Simulation summary

When trigonal Al3Cu2 (P-3m1) is calculated with r2SCAN meta-GGA, the electrical resistivity due to phonon scattering at 300 K in the direction of highest conductivity (r²SCAN plus any spin-orbit coupling correction) is 6.16 μΩ-cm.

When K2NiF4-type dicalcium silicate is calculated with r2SCAN0 (remark: without LO-TO splitting), the highest phonon wavenumber at q = 0 (without LO–TO splitting) is 769 cm^-1.

When tetragonal PtPrBa2(001) surface (P4/nmm) is calculated with r2SCAN+rVV10, the surface formation energy is 0.4 J/m².

When tetragonal ZnNi4La2Si3 (P-4m2) is calculated with r2SCAN meta-GGA, the intrinsic coherence length ξ_0 from r²SCAN is 737 nm, the clean-limit London penetration depth (r2SCAN) is 61 nm, the r2SCAN product λ⟨ω²⟩ of EPC constant and mean square phonon frequency is 170 meV² and the α²F-weighted log-average phonon energy from r2SCAN is 14.4 meV.

We ran r2SCANh on ZnMoN2 (P63mc) and found that its static ε_r is 19.

We ran r2SCAN+rVV10 on tetragonal In3CuSb2Te2 (P-4m2) and found that its density ρ is 5.82 g/cc, its formation energy ΔE_cp relative to the most competing phases is 13 meV per atom and its cohesive energy is 3.07 eV atom⁻¹.

When the (331) surface of zinc-blende GaN (F-43m) is calculated with r2SCAN+rVV10 (remark: may be polar), the surface formation energy is 2.9 J/m².

We ran HSE06 hybrid DFT on trigonal Mg5CaSb4 (P-3m1) and found that its computed E_gap is 0.8 eV.

We ran r2SCAN meta-GGA on orthorhombic Ti3Ba3O8 (Cmcm) and found that its atomic volume is 14 Å^3/atom.

We ran DD-RSH-CAM with spin-orbit coupling on beta-NaFeO2-type lithium thiogallate and found that its computed E_gap is 5.1 eV. In experiments on LiGaS2 (Pna21), the band gap is 4.15 eV (orthorhombic Pna21, single crystal, optical absorption).

When hexagonal Zn5Ca (P6/mmm) (spin-orbit: if heavy) is calculated with r2SCAN meta-GGA, the electrical resistivity of a square nanowire 8 nm wide at 300 K (r2SCAN, with any SOC correction) is 16.9 μΩ-cm.

When IrAl3 (P63/mmc) is calculated with anisotropic Eliashberg theory in r2SCAN, the Tc within anisotropic Migdal-Eliashberg theory at the r2SCAN level is 3.4 K.

We ran r2SCAN, for the best-conducting or the mean polarisation on orthorhombic Cu4Hf3Si4 (Immm) (remark: above a zero of ε1 at 0.99 eV that is too damped to count) and found that its first plasmon energy E_p (best-conducting or mean polarisation) is 18.43 eV.

When monoclinic Nd2C2S (C2/c) is calculated with Boltzmann equation in r2SCAN (remark: without scattering by electrons; metallic, and in good metals electrons carry most of the heat; the lattice part leaves out scattering by electrons, so may be too high), the max-to-min anisotropy ratio of the phonon thermal conductivity at 300 K from r²SCAN BTE calculations is 1.37, the lowest directional κ_L at 300 K (r2SCAN, phonon BTE) is 4.05 W/m·K and the directionally averaged lattice contribution to the thermal conductivity at 300 K (DFT, r2SCAN) is 4.86 W/m·K.

When SrLaAlO4 (P212121) is calculated with HSE06 hybrid DFT, the net magnetic moment μ is 0.0 μB per atom.

When chalcopyrite CaGeN2(110) surface is calculated with r2SCAN meta-GGA, the VBM depth below vacuum is 4.6 eV.

We ran r2SCAN meta-GGA on tetragonal CdMgSe2 (P-4m2) and found that its density ρ is 4.46 g/cc, its formation energy ΔE_cp relative to the most competing phases is 4 meV per atom and its cohesive energy is 3.08 eV atom⁻¹.

When rhombohedral Y3C (R-3m) (spin-orbit: if heavy) is calculated with phonons alone in r2SCAN, at 300 K, the phonon-limited electrical resistivity at 300 K (r2SCAN, including any spin-orbit correction) is 130.38 μΩ-cm and the r2SCAN electron mean free path at 300 K, including any spin-orbit correction is 2.5 nm.

When Ag2Au2In (C2/c) is calculated with r2SCAN meta-GGA, the density ρ is 13.24 g/cc, the formation energy ΔE_cp relative to the most competing phases is 20 meV per atom, the cohesive energy is 3.13 eV atom⁻¹ and the Fermi-level density of states is 0.29 per eV per atom.

We ran an optimally tuned hybrid (PBE-based, with a spin-orbit correction) on tetragonal AlCu2BSe4 (I-4) and found that its computed difference between the minimum direct gap and the fundamental gap with the optimally tuned hybrid functional is 0.00 eV.

We ran r2SCANh on triclinic BaSc2Te4O12 (P-1) and found that its computed E_gap is 4.7 eV.

We ran HSE06 hybrid DFT on tetragonal Ag4TeS5 (I4/m) and found that its computed E_gap is 0.0 eV.

We ran HSE06 hybrid DFT on tetragonal Tl4LiF5 (I4/m) and found that its computed E_gap is 3.0 eV.

We ran r2SCAN meta-GGA on cubic SnTiBa2O6 (Fm-3m) and found that its density ρ is 6.65 g/cc, its formation energy ΔE_cp relative to the most competing phases is -2 meV per atom and its cohesive energy is 5.84 eV atom⁻¹.

When the (321) surface of Ta5GaSn2 (I4/mcm) is calculated with r2SCAN meta-GGA, the workfunction is 4.5 eV.

When double perovskite ScCa2SbO6 (temperature: 300, mass of: Ca, mass: 87.6) is calculated with Boltzmann equation in the hybrid HSE06, with Ca's mass set to 87.6, the proportion of lattice thermal conductivity due to interband phonon tunnelling at 300 K (Boltzmann transport, HSE06, modified mass for one element) is 8.00 %, the Γ_4ph/Γ_total of heat-carrying modes (300 K, BTE, HSE06, modified mass for one element) is 9.0 %, the Λ_50% of κ_L accumulation (300 K, BTE, HSE06, one element's mass changed) is 64.0 nm, the lattice thermal conductivity along the a axis at 300 K from the Boltzmann transport equation using HSE06, with the mass of one element altered is 5.09 W/m·K, the BTE-calculated LTC along the b axis at 300 K using the HSE06 hybrid functional with one element assigned a different mass is 5.18 W/m·K and the c-axis lattice thermal conductivity κ_l at T = 300 K from Boltzmann transport with the HSE06 hybrid functional and a modified mass for one element is 5.37 W/m·K.

When orthorhombic Sc2Se2S (Fddd) (temperature: 600, bands: hse06, carriers: electrons, doping: 19) is calculated with AMSET without the carriers' screening of phonons (r2SCAN's bands fitted to HSE06's, with spin-orbit coupling), the n-type Seebeck coefficient S (10¹⁹ cm⁻³, 600 K, AMSET) is -379 uV/K, the n-type PF_max at 600 K calculated with AMSET is 11.6 μW/(cm K²), the AMSET power factor at 600 K and optimal electron doping along the most favourable axis is 14.1 μW/(cm K²), the best-to-worst-axis S²σ ratio at 600 K from AMSET, at the electron concentration that maximizes the best-axis S²σ is 1.6 and the maximum n-type thermoelectric figure of merit at 600 K for an assumed κ_L is 0.47.

When Fe7Ga (I4/mmm) is calculated with r2SCAN+rVV10, the density ρ is 8.14 g/cc, the formation energy ΔE_cp relative to the most competing phases is 3 meV per atom, the cohesive energy is 4.76 eV atom⁻¹ and the Fermi-level density of states is 0.49 per eV per atom.

When cubic GaTa3C (Pm-3m) is calculated with r2SCAN meta-GGA, the atomic volume is 15 Å^3/atom.

When orthorhombic copper zinc silicon sulfide (Pmn21) is calculated with HSE06 hybrid DFT, the atomic volume is 18 Å^3/atom. Measurements on Cu2ZnSiS4 (Pmn21) find a volume of 18.26 Å³/atom (296 K, diffraction).

We ran isotropic Eliashberg theory in r2SCAN on orthorhombic scandium digermanide (Cmcm) and found that its isotropic Eliashberg T_c (r2SCAN) is 1.2 K. When it is measured, the superconducting temperature is 1.3 K.

We ran r2SCAN meta-GGA on the (100) surface of ScNb3O9 (P21/m) and found that its surface formation energy is 0.5 J/m².